We ran DFT (PBEsol) on orthorhombic NbAl (space group Cmmm, No. 65) and found that its mean atomic volume is 16 Å3/atom.

When Si3N4 (P63/m) is measured, the volume is 10.40 Å³/atom (295 K, diffraction). When β-Si₃N₄ is calculated with PET-OMAD-S (machine-learned potential), the mean atomic volume is 10 Å3/atom.